First-principles data

- Cs2PbO3 (Cmcm), N substituting for O (3-fold site), 16.7% N: HSE06 (remark: doubtful) theoretical largest spacing between adjacent energy levels near the Fermi level 1.993 eV
- 2H-MoS2 (P63/mmc), neutral S interstitial, 24-atom cell: LDA theoretical largest spacing between adjacent energy levels near the Fermi level 0.533 eV, theoretical highest occupied to lowest unoccupied eigenvalue gap 0.533 eV
- trigonal Hf3O8Sn (#156): PBE0@PBE theoretical largest spacing between adjacent energy levels near the Fermi level 6.402 eV, theoretical highest occupied to lowest unoccupied eigenvalue gap 6.402 eV
- monoclinic Ge18PSi23 (#8): r2SCANh theoretical largest spacing between adjacent energy levels near the Fermi level 0.410 eV, theoretical highest occupied to lowest unoccupied eigenvalue gap 0.000 eV
- BN (Fmm2): rSCAN theoretical largest spacing between adjacent energy levels near the Fermi level 3.863 eV, theoretical highest occupied to lowest unoccupied eigenvalue gap 3.863 eV; vs experiment: BN (hexagonal, P63/mmc): band gap = 5.9 eV (direct)
- orthorhombic MgO3Zn2 (#25), S(O) defect (site 4 of 4), 1 in 24: HSE06@PBE theoretical largest spacing between adjacent energy levels near the Fermi level 2.953 eV, theoretical highest occupied to lowest unoccupied eigenvalue gap 2.953 eV; vs experiment: MgO3Zn2 (alloy, P63mc): band gap = 3.99 eV (film, optical transmission)
- WMoS4 (P-6m2), Cr substituting for W, 1 in 4: GFN1-xTB (tight binding) (remark: doubtful: it relaxed to a cell whose proportions differ from the given one's by over 8%) theoretical largest spacing between adjacent energy levels near the Fermi level 0.794 eV, theoretical highest occupied to lowest unoccupied eigenvalue gap 0.794 eV; vs experiment: undoped WMoS4 (alloy, P63/mmc): band gap = 1.4 eV (photoluminescence at ambient conditions)
- Na3PaF8 (I4/mmm), Cd substituting for Na (site 1 of 2), 1 in 6: B3LYP theoretical largest spacing between adjacent energy levels near the Fermi level 5.534 eV, net spin magnetic moment per cell 1 μ_B, maximum atom-resolved spin moment 0.586 μ_B
- Hf3ZrO8 (Amm2), neutral O vacancy (site 1 of 6), 24-atom cell: HSE06@PBE theoretical largest spacing between adjacent energy levels near the Fermi level 3.540 eV, theoretical highest occupied to lowest unoccupied eigenvalue gap 2.244 eV
- rhombohedral Ni3O4Zn (#166): HSE06 theoretical largest spacing between adjacent energy levels near the Fermi level 3.542 eV, theoretical highest occupied to lowest unoccupied eigenvalue gap 3.542 eV, maximum atom-resolved spin moment 1.653 μ_B
- rhombohedral Al2O3 (aluminium oxide) (#160), Ga(Al) defect (5-fold site), 1 in 14: PBE theoretical largest spacing between adjacent energy levels near the Fermi level 3.719 eV, theoretical highest occupied to lowest unoccupied eigenvalue gap 3.719 eV; vs experiment: undoped Al2O3 (α (sapphire), R-3c): band gap = 8.8 eV
- trigonal As5O9Rb3 (#157), Si(As) defect (site 1 of 2), 1 in 10: r2SCAN0+D4 theoretical largest spacing between adjacent energy levels near the Fermi level 4.210 eV, theoretical highest occupied to lowest unoccupied eigenvalue gap 4.210 eV, net spin magnetic moment per cell 1 μ_B, maximum atom-resolved spin moment 0.088 μ_B
- 2H-tin(IV) sulfide (#164): r2SCAN+D3(BJ)-ATM theoretical largest spacing between adjacent energy levels near the Fermi level 1.868 eV, theoretical highest occupied to lowest unoccupied eigenvalue gap 1.868 eV; vs experiment: band gap = 2.31 eV
- GeSiN2O (Cm), Al substituting for Si, 16.7% Al: PBE theoretical largest spacing between adjacent energy levels near the Fermi level 3.227 eV, theoretical highest occupied to lowest unoccupied eigenvalue gap 0.024 eV
- orthorhombic CaMn2O4 (#70), Co(Mn) defect, 1 in 8: PBE theoretical largest spacing between adjacent energy levels near the Fermi level 0.233 eV, theoretical highest occupied to lowest unoccupied eigenvalue gap 0.128 eV
- SiS2-type beryllium dibromide, Se(Br) defect, 1 in 20: HSE06 theoretical largest spacing between adjacent energy levels near the Fermi level 3.878 eV, theoretical highest occupied to lowest unoccupied eigenvalue gap 2.288 eV, net spin magnetic moment per cell 1 μ_B, maximum atom-resolved spin moment 0.528 μ_B
- trigonal BaGe2MgO8Sr2 (#164), N(O) defect (2-fold site), 1 in 16: r2SCANh theoretical largest spacing between adjacent energy levels near the Fermi level 3.272 eV, theoretical highest occupied to lowest unoccupied eigenvalue gap 0.000 eV, net spin magnetic moment per cell 1 μ_B, maximum atom-resolved spin moment 0.636 μ_B
- B3 aluminium arsenide, neutral Va(As) defect, 32-atom cell: r2SCAN0 theoretical largest spacing between adjacent energy levels near the Fermi level 1.942 eV, theoretical highest occupied to lowest unoccupied eigenvalue gap 0.000 eV; vs experiment: undoped AlAs (zincblende, F-43m): band gap = 2.15 eV (298 K)
- rock-salt BaTe (Fm-3m): HSE06 theoretical largest spacing between adjacent energy levels near the Fermi level 2.310 eV, theoretical highest occupied to lowest unoccupied eigenvalue gap 2.310 eV
- tetragonal ordered Hf0.5Zr0.5GeO4 (#82), neutral Va(Ge) defect (site 1 of 2), 24-atom cell: HSE06@PBE theoretical largest spacing between adjacent energy levels near the Fermi level 3.449 eV, theoretical highest occupied to lowest unoccupied eigenvalue gap 2.109 eV, net spin magnetic moment per cell 4 μ_B, maximum atom-resolved spin moment 0.430 μ_B
- trigonal ordered In0.75Ga0.25Se (#156), neutral Va(Se) defect (site 1 of 4), 32-atom cell: HSE06@PBE theoretical largest spacing between adjacent energy levels near the Fermi level 0.815 eV, theoretical highest occupied to lowest unoccupied eigenvalue gap 0.815 eV
- trigonal ordered In0.5Ga0.5S (#164): HSEsol theoretical largest spacing between adjacent energy levels near the Fermi level 1.820 eV, theoretical highest occupied to lowest unoccupied eigenvalue gap 1.820 eV
- hexagonal STeW (#187), As(S) defect, 1 in 8: rev-vdW-DF2 theoretical largest spacing between adjacent energy levels near the Fermi level 0.439 eV, theoretical highest occupied to lowest unoccupied eigenvalue gap 0.000 eV
- diamond (carbon), N(C) defect, 1 in 32: optB88-vdW theoretical largest spacing between adjacent energy levels near the Fermi level 3.660 eV, theoretical highest occupied to lowest unoccupied eigenvalue gap 0.000 eV; vs experiment: undoped C (diamond, Fd-3m): band gap = 5.5 eV (bulk)
- Zn3SSeTe (P3m1), neutral Te interstitial, 36-atom cell: HSE06@PBE theoretical largest spacing between adjacent energy levels near the Fermi level 1.242 eV, theoretical highest occupied to lowest unoccupied eigenvalue gap 1.242 eV
- tetragonal GeO8Zr3 (#121): HSE06@PBE theoretical largest spacing between adjacent energy levels near the Fermi level 6.103 eV, theoretical highest occupied to lowest unoccupied eigenvalue gap 6.103 eV
- MoSeS (P-3m1), neutral Mo-on-S antisite, under +3.6% of biaxial strain in the (0001) plane (on the ordered crystal's own axes), 24-atom cell: r2SCANh (remark: doubtful: the cells may differ in a second way, such as a distortion that only some of them made, so their differences needn't come from the stated change) theoretical largest spacing between adjacent energy levels near the Fermi level 0.598 eV, theoretical highest occupied to lowest unoccupied eigenvalue gap 0.598 eV; vs experiment: MoSeS (P3m1): optical gap = 1.68 eV (film, 1 layer, photoluminescence)
- tetragonal AlInSe4Zn (#82): B3LYP theoretical largest spacing between adjacent energy levels near the Fermi level 3.004 eV, theoretical highest occupied to lowest unoccupied eigenvalue gap 3.004 eV
- monoclinic ordered Ge0.1Si0.9 (#8): revTPSS (remark: doubtful: the k-points may have missed a band edge, or a crossing of bands) theoretical largest spacing between adjacent energy levels near the Fermi level 0.639 eV, theoretical highest occupied to lowest unoccupied eigenvalue gap 0.639 eV
- MgInAlO4 (Imma), neutral In vacancy, 28-atom cell: PBEsol theoretical largest spacing between adjacent energy levels near the Fermi level 2.693 eV, theoretical highest occupied to lowest unoccupied eigenvalue gap 0.000 eV
- tetragonal ordered ZrGe0.5Si0.5O4 (#82): PBEsol theoretical largest spacing between adjacent energy levels near the Fermi level 3.936 eV, theoretical highest occupied to lowest unoccupied eigenvalue gap 3.936 eV
- monoclinic CdMg2O6Zn3 (#8): PBE+D3 theoretical largest spacing between adjacent energy levels near the Fermi level 1.238 eV, theoretical highest occupied to lowest unoccupied eigenvalue gap 1.238 eV